monazite-type strontium selenate (start: r²SCAN) was studied in G0W0 from r2SCAN, where its least direct gap by G0W0 from r2SCAN equals 7.42 eV and its excess of the least direct gap over the band gap by G0W0 from r2SCAN equals 0.03 eV.
Within r2SCAN+rVV10, ZrSnS3 (Pnma) is found to have a bulk modulus of 33 GPa.
TiNbGa (P63/mmc) was studied in DFT-r2SCAN, where its volume equals 16 Å³/atom.
α-BaAl2Ge2 was studied in RPBE, where its adsorption energy of H by RPBE equals -0.57 eV.
Experimentally, KLaPdO3 (C2/m) has a volume of 15.97 Å³/atom (294 K, diffraction). Within DFT-r2SCAN, KLaPdO3 (Immm) is found to have a volume of 17 Å³/atom.
Within RPBE, the (110) surface of iron monoaluminide (FeAl) (P4/mmm) is found to have an adsorption energy of C by RPBE of 2.04 eV.
TlAgS (Pnma) was studied in HSE06 with spin-orbit coupling where it matters, averaged at 300 K, over all directions, where its mean hole mass in HSE06 equals 0.75 mₑ.
Ho2Te5 (Cmcm) was studied in r2SCAN+D4, where its bulk modulus equals 49 GPa.